First-principles data

Within MACE-MPA-0 (machine-learned potential), ordered Ga0.2Al0.8P0.2As0.8 (R3m) is found to have a volume of 22.8 Å3/atom.
NiIn4Ag (P4/mmm) was studied in GGA-PBEsol, where its volume equals 20.1 Å3/atom.
Within r2SCAN+D3(BJ)+SOC, C28H10F8Se4 (P2_1/c) is found to have a volume of 11.7 Å3/atom.
Within WC, Pb2SO (Pmma) is found to have a volume of 21.5 Å3/atom.
Within PET-MAD-S 1.6 (machine-learned potential), niobium diphosphide (C2/m) (-1% isotropic strain within the (010) plane) is found to have a volume of 15.9 Å3/atom.
Within SevenNet-l3i5 (machine-learned potential), CaPbSn2O6 (Pmm2) is found to have a volume of 14.0 Å3/atom.
Sr2Pd4As3 (I-4m2) (at 6 gigapascals) was studied in SevenNet-l3i5 (machine-learned potential), where its volume equals 20.1 Å3/atom.
Within r²SCAN, W4Mo3 (R-3m) is found to have a volume of 15.8 Å3/atom.
BePb3Te3S (R3m) was studied in PET-OMAD-S (machine-learned potential), where its volume equals 33.3 Å3/atom.
Within vdW-DF3-opt2, KPb2F5 (I4/mmm) is found to have a volume of 17.7 Å3/atom.
Within r²SCAN, TiSSe (I2_12_12_1) is found to have a volume of 27.7 Å3/atom.
Within HSE06+D3, nitrogen (Immm) (at 1.5 gigapascals) is found to have a volume of 17.4 Å3/atom.
MoRu3 (Pmm2) was studied in r²SCAN, where its volume equals 14.0 Å3/atom.
Al2B3P4As (R3m) (-1% isotropic strain within the (0001) plane) was studied in r²SCAN, where its volume equals 15.2 Å3/atom.
In the lab, C2H8FN4O4P (Cc) shows a volume of 9.40 Å³/atom (120 K, diffraction). Within rVV10, C2H8FN4O4P (Cc) is found to have a volume of 9.3 Å3/atom.
NbIr2Co (Amm2) was studied in MACE-MPA-0 (machine-learned potential), where its volume equals 14.3 Å3/atom.